r²SCAN0 run on tetragonal TmAgTe2 finished: formation energy per atom = -1.20 eV/atom
r²SCAN run on Sc12Co6Al in Im-3 finished: formation energy per atom = -0.19 eV/atom
r²SCAN+U+rVV10 run on ScMoO2 in C2/c, #15 finished: formation energy per atom = -2.60 eV/atom
r²SCAN run on YCr2B6 in Immm, #71 finished: formation energy per atom = -0.55 eV/atom
r²SCAN run on CsCl-type ZrRu finished: formation energy per atom = -0.72 eV/atom; vs experimental value: formation enthalpy -137 kJ/mol (calorimetry)
r²SCAN run on CaMg9Al3 in C2/m, #12 finished: formation energy per atom = -0.05 eV/atom
r²SCAN+rVV10 run on Ba2H3I in P-3m1, #164 finished: formation energy per atom = -1.08 eV/atom
r²SCAN run on V2MnSi6 in C222, #21 finished: formation energy per atom = -0.36 eV/atom
r²SCAN run on Ti3Al5 in Pmmm finished: formation energy per atom = -0.45 eV/atom
r²SCAN run on FeTa4S8 in P6_3/mmc, #194 finished: formation energy per atom = -1.18 eV/atom
r²SCAN run on half-Heusler TiPtSn finished: formation energy per atom = -0.94 eV/atom
r²SCAN run on Li5Cu2Fe5O12 in C2, #5 finished: formation energy per atom = -1.67 eV/atom
r²SCAN run on Ca2ZnSi in P2_1/m, #11 finished: formation energy per atom = -0.46 eV/atom
r²SCAN+U run on MgMoF6 in R-3, #148 finished: formation energy per atom = -3.17 eV/atom
r²SCAN+rVV10 run on In2Se3 (diindium triselenide) in Imm2, #44 finished: formation energy per atom = -0.66 eV/atom; vs experimental value: In2Se3 (phase not stated): formation enthalpy -82 kcal/mol (298 K)
r²SCAN run on CaWO4 in P2/c finished: formation energy per atom = -2.84 eV/atom; vs experimental value: CaWO4 (scheelite, I41/a): formation enthalpy -1645.2 kJ/mol (298.15 K)
r²SCAN+rVV10 run on Ag2ZnSnS4 in I-42m finished: formation energy per atom = -0.47 eV/atom
r²SCAN run on LiMgPdSn-type VFeCoAl finished: formation energy per atom = -0.34 eV/atom
r²SCAN+rVV10 run on ZnAl2GeN4 in I-42m, #121 finished: formation energy per atom = -1.03 eV/atom
r²SCAN+U run on VSi2O6 in C2/c, #15 finished: formation energy per atom = -2.84 eV/atom
HSE06 run on V6O13 (hexavanadium tridecaoxide) in C2/m, #12 finished: formation energy per atom = -2.48 eV/atom; vs experimental value: formation enthalpy -1062 kcal/mol (298 K)
r²SCAN run on Heusler Co2NbAl finished: formation energy per atom = -0.46 eV/atom
r²SCAN run on TaNiSi in Pnma, #62 finished: formation energy per atom = -0.71 eV/atom
r²SCAN run on Th3N4 (thorium(IV) nitride) in R-3m, #166 finished: formation energy per atom = -1.84 eV/atom; vs experimental value: formation enthalpy -1315 kJ/mol (298 K)
r²SCAN+U run on Ba2SrY2Cu2PtO10 in C2/m, #12 finished: formation energy per atom = -2.51 eV/atom
r²SCAN run on ErSi (erbium monosilicide) in Cmcm, #63 finished: formation energy per atom = -0.90 eV/atom
HSE06 run on Sr2WO5 in C2/m, #12 finished: formation energy per atom = -2.75 eV/atom
r²SCAN run on Pr4Mg5Ge6 in Cmc2_1, #36 finished: formation energy per atom = -0.72 eV/atom
r²SCAN run on L12 FePt3 in Pm-3m, #221 finished: formation energy per atom = -0.30 eV/atom; vs experimental value: formation enthalpy -82.6 kJ/mol, or -0.214 eV per atom (give or take 0.024)
r²SCAN run on Eu3Si4P6 in P21/m finished: formation energy per atom = -0.77 eV/atom
r²SCAN+U run on MgMoO3 in Pnma, #62 finished: formation energy per atom = -2.37 eV/atom
r²SCAN+U run on NiWO4 in P2/c finished: formation energy per atom = -1.94 eV/atom; vs experimental value: formation enthalpy -1128 kJ/mol (298 K)